Simulation summary

[PET-MAD-S 1.6+D3(BJ) (machine-learned potential)] Mo2S3Se [P3m1]: volume = 18.4 Å³/atom
[Stillinger-Weber (force field)] tetragonal ordered ZnS₀.₅Se₀.₅ [#115]: volume = 21.5 Å³/atom
[MACE-MPA-0 (machine-learned potential)] monoclinic Co1 Mg1 O2 [#8], ε_biax = +1% in the (100) plane: volume = 12.4 Å³/atom
[PBE] hexagonal Ag1 As1 Ba1 [#194]: volume = 28.3 Å³/atom; vs lab value: volume = 27.32 Å³/atom (diffraction)
[MACE-MPA-0 (machine-learned potential)] tetragonal Ag1 In1 Te2 [#113], ε_biax = +3% in the (100) plane: volume = 30.4 Å³/atom; vs lab value: unstrained Ag1 In1 Te2 (I-42d): volume = 33.02 Å³/atom (diffraction)
[PET-OMAD-S (machine-learned potential)] monoclinic Ge1 O6 Pb1 W1 [#3], pressure: 2 GPa: volume = 17.2 Å³/atom
[PBE+D3(BJ)] MoVS2Se2 [P3m1], -3% biaxial strain in the (0001) plane: volume = 17.3 Å³/atom
[PET-OMat-S (machine-learned potential)] tetragonal Li3 S2 Se1 [#123], pressure: 15 GPa: volume = 12.9 Å³/atom
[PBE+U] hexagonal As1 Gd2 Ni1 P1 [#194]: volume = 20.8 Å³/atom
[PBE] A15 Mo₃Si [#223]: volume = 14.7 Å³/atom; vs lab value: volume = 14.58 Å³/atom (diffraction)
[PBE+D3(BJ)] tetragonal Bi1 S4 Sb1 Sn1 [#119]: volume = 24.7 Å³/atom
[r2SCAN] tetragonal Nb1 O8 Rb3 [#121]: volume = 16.7 Å³/atom
[SevenNet-l3i5 (machine-learned potential)] orthorhombic Ca6 Ge1 O2 Si1 [#44]: volume = 21.3 Å³/atom
[r²SCAN+rVV10] cubic Cs2 I6 Pt1 [#225], ε_biax = +1.6% in the (111) plane: volume = 41.6 Å³/atom; vs lab value: unstrained Cs2 I6 Pt1 (Fm-3m): volume = 40.73 Å³/atom (diffraction)
[MACE-MPA-0 (machine-learned potential)] orthorhombic Ag1 Au7 Ni5 Sn3 [#38]: volume = 16.7 Å³/atom
[PET-OMat-S (machine-learned potential)] rhombohedral Lu1 Se2 Tl1 [#166]: volume = 28.5 Å³/atom